{"compound": "tetragonal PbSnO2", "space_group": "#99", "method": "r2SCAN+rVV10", "calculated smallest direct band-gap energy Eg,dir [eV]": 2.09}
{"compound": "monoclinic aluminum orthoborate", "space_group": "#15", "method": "r²SCAN", "volume [Å3/atom]": 7, "expt.": "AlBO3 (R-3c): volume 7.91 Å³/atom (diffraction)"}
{"compound": "cubic LaPd3S4(211) surface", "space_group": "#223", "system": "another cut", "method": "r2SCAN+rVV10", "E_surf [J/m^2]": 1.1}
{"compound": "hexagonal tungsten tetraboride", "space_group": "#194", "method": "r²SCAN", "volumetric mass density [g/cm³]": 9.13, "signed distance to the hull of all other phases (positive above) [meV per atom]": 8, "crystal binding energy relative to isolated atoms [eV per atom]": 6.79, "D(EF) [per eV per atom]": 0.09}
{"compound": "4H-SiC crystal grown in hydrogen (10^−4 bar, 2200 °C, anion share 0.9) with Al incorporated at 10^16.2 cm⁻³ and then heat-treated at 1250 °C", "method": "VASP (PBEsol with hybrid band edges)", "remark": "hydrogen from H2 or its compound with the anion, whichever gives it the lower chemical potential", "common logarithm of the number of holes per cubic centimeter": 14.39, "acceptor ionisation energy [eV]": 0.354, "base-10 logarithm of the equilibrium solubility in cm⁻³": 20.34, "dopant supersaturation [eV]": -2.63}
{"compound": "rhombohedral NaB2AsO6", "space_group": "#148", "method": "r²SCAN", "volume [Å3/atom]": 10}
{"compound": "Sr2Pt2BBr2", "space_group": "I4/mmm", "method": "r²SCAN", "volumetric mass density [g/cm³]": 7.28, "signed distance to the hull of all other phases (positive above) [meV per atom]": 70, "crystal binding energy relative to isolated atoms [eV per atom]": 4.84, "D(EF) [per eV per atom]": 0.18}
{"compound": "La3CuHfS7", "space_group": "P63", "method": "r²SCAN", "remark": "the magnetic order is undecided", "largest atomic magnetic moment [μB]": 0.08, "net magnetization [T]": 0.00, "magnitude of the spin polarisation P at the Fermi energy [%]": 51, "E(lowest non-FM order) − E(FM) [meV per magnetic atom]": 1}
{"compound": "orthorhombic LaTi3SnSb3", "space_group": "#69", "method": "a learned potential, on slabs that it relaxed and DFT didn't", "average surface energy of the equilibrium crystal shape from slabs relaxed with a machine-learned potential rather than DFT [J/m^2]": 1.04, "surface area share of the dominant form in the equilibrium morphology (slabs relaxed by ML potential, not DFT) [%]": 45, "equilibrium morphology flatness from MLFF-optimised slabs without DFT re-optimisation": 1.91, "Wulff shape elongation (MLIP-relaxed slabs, no DFT relaxation)": 1.01, "sphericity of the equilibrium crystal shape from slabs relaxed with a machine-learning potential rather than DFT": 0.87}
{"compound": "rock-salt magnesium sulfide", "space_group": "#225", "method": "HSE", "calculated smallest direct band-gap energy Eg,dir [eV]": 4.82}
{"compound": "cubic Ag2BeCl4", "space_group": "#227", "method": "r²SCAN", "formation energy from the elements [eV per atom]": -1.0}
{"compound": "hcp Al", "space_group": "P63/mmc", "system": "(0001) surface", "method": "r²SCAN", "work function [eV]": 4.0, "expt.": "Al (Fm-3m): work function 4.08 eV (approximate, electrode metal)"}
{"compound": "ZnPtF6", "space_group": "R-3", "method": "PBE0", "formation energy from the elements [eV per atom]": -1.9}
{"compound": "Si: silicon with 1 As and 2 C added, and 2 Si removed, structure d0e35a", "method": "Our DFT code (PBEsol)", "E − E_start [eV]": 0.53}
{"compound": "Ag2ZnCl4", "space_group": "Fd-3m", "system": "ion: Ag, by: vacancy, directions: 3", "method": "r2SCAN+rVV10 (on a learned potential's structures, which DFT didn't relax again where its forces were small, with any size correction from that potential's own relaxations)", "silver vacancy migration energy for three-dimensional diffusion [eV]": 0.17}
{"compound": "tetragonal Pd4P(210) surface", "space_group": "#114", "method": "r²SCAN", "E_surf [J/m^2]": 1.4}